* rock-salt CdS: MACE-MPA-0 (machine-learned potential) G_Hill 30.65 GPa, Young's modulus (Voigt–Reuss–Hill average) 80.40 GPa, elastic stiffness constant C11 113.3 GPa, elastic stiffness constant C12 50.06 GPa, elastic stiffness constant C44 30.01 GPa, ν_VRH 0.312; vs experimental value: CdS (P63mc): shear modulus 15 GPa, Young's modulus 45 GPa; CdS (hexagonal, P63mc): Poisson's ratio 0.38 (polycrystal, 293 K)
* trigonal Se in P3121: r2SCAN G_Hill 7.74 GPa, Young's modulus (Voigt–Reuss–Hill average) 19.66 GPa, elastic stiffness constant C11 13.47 GPa, elastic stiffness constant C12 5.41 GPa, elastic stiffness constant C13 13.83 GPa; vs experimental value: shear modulus 6.6 GPa (trigonal gray, polycrystal), Young's modulus 23.4 GPa (trigonal, isotropic value calculated from elastic data), C11 18.7 GPa (hexagonal, single crystal, 300 K), C12 7.1 GPa (hexagonal, single crystal, 300 K), C13 20.2 GPa (single crystal)
* HgCdSeTe in R3m, No. 160: RPBE (remark: doubtful) G_Hill 11.74 GPa, Young's modulus (Voigt–Reuss–Hill average) 31.79 GPa, elastic stiffness constant C11 55.20 GPa, elastic stiffness constant C12 28.94 GPa, elastic stiffness constant C13 24.44 GPa, elastic stiffness constant C33 60.49 GPa
* MgZn3Se4 in P3m1: SevenNet-0 (machine-learned potential) G_Hill 20.76 GPa, Young's modulus (Voigt–Reuss–Hill average) 55.16 GPa, elastic stiffness constant C11 82.24 GPa, elastic stiffness constant C12 42.89 GPa, elastic stiffness constant C13 33.53 GPa, elastic stiffness constant C33 97.94 GPa